Calculated properties

| Crystal | Space group | Case | Theory | Remark | Result | expt. |
|---|---|---|---|---|---|---|
| triclinic BaPd(IO3)4 | No. 1 | with r2SCAN cell and atomic positions | CAM-B3LYP | - | calculated Eg (direct) 7.24 eV | band gap 1.97 eV (UV-vis diffuse reflectance) |
| orthorhombic antimony selenoiodide (SbSeI) | No. 62 | r2SCAN+rVV10 optimized structure | CAM-B3LYP | - | calculated band gap 4.40 eV | band gap 1.7 eV (single crystal, indirect) |
| hetaerolite (zinc manganite) | - | - | BEEF-vdW | - | local spin moment on Mn 3.19 μ_B | - |
| monoclinic potassium lead chloride (KPb2Cl5) | No. 14 | - | HSE06 | it relaxed far from the starting structure | ΔHf -1.46 eV per atom | - |
| chalcopyrite AgFeSe2 | I-42d | - | HSEsol | - | ΔHf -0.36 eV per atom | - |
| B2 YIr | Pm-3m | - | HSEsol | - | cell length a 3.380 angstrom | a = 3.4 Å (diffraction) |
| fluorite-type AuGa2 | - | - | vdW-DF-cx | - | cell length a 6.116 angstrom | a = 6.07 Å (fluorite type (C1)) |
| geversite (platinum diantimonide) | - | - | OFR2 | - | B0 120 GPa | - |